First-principles data

We ran WC on TiTaCu (space group P4/nmm) (on the lattice of TiWCu) and found that its density of states within about 0.2 eV of the Fermi level is 0.887 states/eV per atom.
We ran optB86b-vdW on tetradymite-type Bi2Te2Se (space group R-3m) (-3% uniaxial strain along [1-100]) and found that its volume is 32.3 Å³ per atom.
We ran PBEsol+D3(BJ) on In2TeS4 (space group C2/m) ((001)-plane biaxial strain: -2.25%) (remark: doubtful: it relaxed to a cell whose proportions differ from the given one's by over 8%) and found that its energy relative to the unstrained cell is 4.625 meV/atom and its mean in-plane stress, positive in tension is -1.381 GPa.
When BeHgS2 (space group I-42d) is calculated with WC (remark: doubtful: it includes the strain energy of another functional's geometry), the energy relative to the P-4m2 structure is -52.06 meV/atom.
We ran GGA-PBEsol on V2Mn3Al (space group Cmmm) (+0.8% uniaxial strain parallel to [100]) (remark: doubtful) and found that its net magnetic moment is 0.30 μB per atom.
We ran HSEsol on MnCo (space group Pmma) and found that its calculated band gap is 0.00 eV.
We ran r²SCAN on CaZrGeO5 (space group C2/c) ((001)-plane biaxial strain: +1.6%) and found that its lattice constant a is 6.951 Å, its lattice constant b is 9.294 Å, its lattice constant c is 7.428 Å, its density is 4.312 g/cm³, its mean distance to the nearest neighbour is 1.887 Å and its shortest distance from Ge to its first shell of neighbours is 1.757 Å.
We ran r²SCAN on Au3Zn (space group Cmmm) and found that its volume is 16.8 Å³ per atom. Experiment gives Au3Zn (Cmce) a volume of 16.26 Å³/atom (diffraction).
We ran r²SCAN on InGa4P4Sb (space group R3m) (remark: doubtful) and found that its lattice thermal conductivity along the c axis at 300 K is 13.67 W/(m K).
When Rb2CuAgZn2Se4 (space group C2/m) is calculated with HISS, the transverse speed of sound in a polycrystal is 1.196 km/s and the elastic Debye temperature is 132.6 K.
When MnNi3Ga2 (space group P-3m1) is calculated with r2SCAN+rVV10, the net magnetic moment is 0.77 μB per atom.
We ran GGA-PBEsol on TiAl3-type TaPt3 and found that its volume is 15.4 Å³ per atom. Experimentally, TaPt3 (Pmmn) has a volume of 15.39 Å³/atom (diffraction).
We ran DSH on Cs3AuI2 (space group I4/mmm) and found that its calculated band gap is 4.53 eV.
We ran r2SCAN+D4 on Na4Be4AsP3 (space group I4mm) (at 6 GPa) and found that its static dielectric constant is 10.6.
When HfPt2Ni (space group P4/mmm) is calculated with r²SCAN, the calculated band gap is 0.00 eV.
We ran PET-MAD-S 1.6 (machine-learned potential) on CdHg3Se2STe (space group Cm) and found that its transverse speed of sound in a polycrystal is 1.329 km/s and its elastic Debye temperature is 143.7 K.
We ran GGA-PBEsol on VCrIr3Mn3 (space group P-6m2) (-2% uniaxial strain parallel to [11-20]) and found that its lowest optical phonon at the zone centre (negative if imaginary) is 100.7 cm⁻¹.
We ran GGA-PBEsol on La4Sc2O9 (space group P-3m1) and found that its static dielectric constant is 33.1.
We ran GGA-PBEsol on Rh5Au4 (space group I4/mmm) and found that its density of states within about 0.4 eV of the Fermi level is 1.525 states/eV per atom and its highest zone-centre vibration of the computed cell is 206.3 cm⁻¹.
We ran HSE06+D3 on InSiTe3 (space group P-31m) and found that its lowest optical phonon at the zone centre (negative if imaginary) is 33.01 cm⁻¹.
We ran r²SCAN on MgZnSe2 (space group Pmma) and found that its hole mass (harmonic mean over directions) is 0.361 m_e.
When Sn3Se4Te2 (space group P-3m1) (on the lattice of Pt3Se4Te2) is calculated with rVV10 (remark: without LO-TO splitting), the highest zone-center phonon frequency is 210 cm⁻¹.
We ran MACE-MPA-0 (machine-learned potential) on Ti2Ru3Ga (space group P4/mmm) and found that its formation energy is -0.68 eV per atom.
We ran GGA-PBEsol on LiYS2 (space group P-3m1) and found that its formation energy is -1.85 eV per atom.
When Cu2InGaSe2S2 (space group Fmm2) (-1.5% uniaxial strain along [010]) is calculated with B1WC, the calculated band gap is 1.05 eV. When Cu2InGaSe2S2 (alloy, I-42d) is measured, the band gap is 1.56 eV (nanostructure, 295 K, optical absorption).
When HfV5Sn2 (space group P-4m2) is calculated with GGA-PBEsol, the calculated band gap is 0.00 eV.
We ran TM on LaCuO2 (space group P63/mmc) ((0001)-plane biaxial strain: -0.5%) and found that its energy relative to the unstrained cell is 0.812 meV/atom and its mean in-plane stress, positive in tension is -0.792 GPa.
When C6H4ClNO2 (space group P1) is calculated with rVV10, the volume is 10.9 Å³ per atom. Experimentally, it has a volume of 11.08 Å³/atom (90 K, diffraction).
When Mn3Te4 (space group R-3m) is calculated with r2SCAN+rVV10, the largest spin moment on one atom is 4.507 μB.
We ran HSE on MoTa2VC2 (space group Pm) and found that its density of states within about 0.2 eV of the Fermi level is 0.348 states/eV per atom.
When Y2Ag2Ga (space group Cmmm) is calculated with r2SCAN+rVV10, the density of states within about 0.2 eV of the Fermi level is 0.617 states/eV per atom.
When MgCu2Ga (space group P4/mmm) is calculated with HSE, the elastic Debye temperature is 336.0 K.